SrMn4O8 (P-1) by r2SCAN+U -> density 4.62 g/cm³, energy above competing phases 168 meV/atom
tetragonal intermetallic CsSrBi (P4/nmm) by HSEsol -> formation energy -0.85 eV/atom
NaBH4 (F-43m) by DFT (PBE) -> formation energy -0.31 eV/atom; vs measured: NaBH4 (Fm-3m): formation enthalpy = -43.82 kcal/mol (298 K)
tetragonal thallium magnesium fluoride (Tl3Mg2F7) (I4/mmm) by G0W0@r2SCAN (with r2SCAN's spin-orbit coupling added) -> computed least direct gap by G0W0 with spin-orbit coupling 6.04 eV, computed excess of the least direct gap over the band gap by G0W0 with spin-orbit coupling 0.02 eV
SnI2 (Pnma) by hybrid DFT (HSE06) -> computed least direct gap 2.65 eV; vs measured: SnI2 (layered 2H-PbI2 type (1T) monolayer, P-3m1): band gap = 2.94 eV (monolayer, film, scanning tunnelling spectroscopy)
cubic rubidium magnesium iodide (Pm-3m) by DFT (r2SCAN) -> computed band gap 1.87 eV
hexagonal intermetallic Sm3ZrBi5 (P63/mcm) by DFT (PBEsol) -> PBEsol gap of the bands other than f, at the valence in the Hubbard-I limit 0.0 eV
monoclinic magnesium tin tantalum nitride (Mg3SnTaN5) (C2/m) by hybrid DFT (HSE06) -> computed band gap 2.50 eV
W6Co16Si7 (Fm-3m) by DFT (r2SCAN) -> density 11.26 g/cm³, cohesive energy 5.59 eV/atom, states at Fermi level 0.768 per eV per atom
monoclinic manganese hafnium tantalum oxide (Mn2Hf3Ta2O13) (C2/m) by DFT (PBE) -> volume 13.8 Å³/atom
monoclinic cesium silver gold sulfide (CsAgAu2S2) (C2/m) by hybrid DFT (HSE06) -> computed least direct gap 2.69 eV
tetragonal intermetallic LuY2Pt2 (P4/mbm) by DFT (r2SCAN) -> formation energy -1.14 eV/atom
orthorhombic lanthanum uranium sulfide (La3US4) (Cmmm) by DFT (PBE) -> density 6.69 g/cm³, energy above competing phases 47 meV/atom, cohesive energy 5.83 eV/atom, states at Fermi level 1.16 per eV per atom
cubic intermetallic Ca4Mg3In (Im-3m) by DFT (r2SCAN) -> density 2.40 g/cm³, energy above competing phases 40 meV/atom, cohesive energy 2.21 eV/atom, states at Fermi level 0.66 per eV per atom
orthorhombic sodium hydroxide (Pbcm) by r2SCAN+rVV10, quasi-harmonic to first order -> mean linear thermal expansion at 300 K by r2SCAN 39.3 10⁻⁶/K, mean Grüneisen parameter at 300 K by r2SCAN 1.62
UO(OH)Cl·H2O (P1) by r2SCAN+rVV10 -> density 5.54 g/cm³, cohesive energy 4.78 eV/atom